Computed values

Task: estimate the PBEsol+D3(BJ)-ATM result for RuRh in P4/mmm.
Answer: density of states within about 0.4 eV of the Fermi energy 1.047 states/eV per atom, Voigt–Reuss–Hill shear modulus 211.5 GPa, Hill-averaged Young's modulus 525.5 GPa, ν<sub>H</sub> 0.243, longitudinal sound speed in the polycrystalline material 6.960 km/s and shear sound speed (polycrystalline) 4.058 km/s

Q: What does PBE+D3(BJ) give for the (010) facet of AgBi<sub>2</sub>S<sub>3</sub>Br in P2<sub>1</sub>/m (10.0 Å thin film)?
A: The conduction band minimum below the vacuum level is 4.20 eV.

Task: estimate the mBJ result for a Te<sub>P</sub> center in Ga<sub>2</sub>SbP in P-4m2 (1/8 substitution).
Answer: calculated widest DOS gap near the Fermi level E<sub>F</sub> 0.933 eV and calculated electronic gap between occupied and empty levels 0.000 eV

Q: What does r²SCAN give for SnSi<sub>3</sub> in P3m1?
A: The incompressibility is 77 GPa.

Task: estimate the PBE result for a neutral V<sub>Al</sub> center (site 2 of 2) in Al<sub>2</sub>B<sub>3</sub>N<sub>5</sub> in Cm (simulation box of 30 atoms) (remark: doubtful: the moment doesn't fit the electron count, so bands are partly filled on this k-mesh).
Answer: total magnetic moment per cell 1.164 Bohr magnetons and maximum local spin moment 0.179 Bohr magnetons

Q: What does PBEsol+U give for a Fe<sub>Ti</sub> center in BaPbTi<sub>2</sub>O<sub>6</sub> in Imm2 (25% Fe-doped)?
A: The total magnetic moment per cell is 4 Bohr magnetons and the maximum local spin moment is 3.566 Bohr magnetons.

Measurements on the (110) surface of InP (F-43m) find a work function of 4.65 eV ((110) face).
Q: What does AM05 give for the (110) facet of indium(III) phosphide (22.8 Å thin film) (remark: doubtful: the run may have ended in a false, metastable or unconverged electronic or spin state)?
A: The electron work function is 5.10 eV.

Q: What does LDA give for Hf<sub>2</sub>S<sub>2</sub>SeTe in Pm (remark: doubtful: it includes the strain energy of another functional's geometry)?
A: The enthalpy of formation is -1.37 eV/atom.

Q: What does MACE-MPA-0 (machine-learned potential) give for the (111) facet of NiTi<sub>2</sub> in Fm-3m (16.9 Å thin film)?
A: The surface energy per unit area is 1.39 J m⁻².

Q: What does PBE give for a neutral V<sub>Fe</sub> center in NbFeB in P31m (pure-element reservoirs, 27-atom supercell) (remark: doubtful: it includes the strain energy of another functional's geometry)?
A: The formation enthalpy is 1.89 eV.

Task: estimate the MACE-MPA-0 (machine-learned potential) result for the (001) facet of GeSiN<sub>2</sub>O in P2<sub>1</sub> (9.6 Å thin film).
Answer: surface energy per unit area 1.41 J m⁻²

Q: What does WC give for an atomically thin sheet of ordered GaTe0.25Se0.25S0.5?
A: The ionization potential is 5.65 eV.

Q: What does PBEsol give for a Bi<sub>Sb</sub> center in NbGeSb in P4/nmm (1/8 substitution)?
A: The lattice parameter along the a axis is 3.704 Å, the c-axis lattice parameter is 8.207 Å, the average distance from the dopant site to its 9 nearest neighbors is 3.063 Å and the ΔV/V (per-atom volumes) is 0.830 %.

Q: What does LDA give for a neutral V<sub>Al</sub> center (site 2 of 4) in Ta<sub>2</sub>NbAl<sub>9</sub> in C2/m (simulation box of 24 atoms)?
A: The mean outward NN displacement Δr around the defect is -0.052 Å and the largest host-atom relaxation distance is 0.134 Å.

Task: estimate the PW91 result for B2 YZn in Pm-3m.
Answer: density of states within about 0.4 eV of the Fermi energy 0.915 states/eV per atom

When NaBr (Fm-3m) is measured, the electron affinity is 0.4 eV (experimental parameter quoted from the review by Poole et al.).
Q: What does HSE06@PBE give for the (001) surface of rock-salt NaBr in Fm-3m (8.9 Å film)?
A: The conduction band minimum below the vacuum level is 1.80 eV.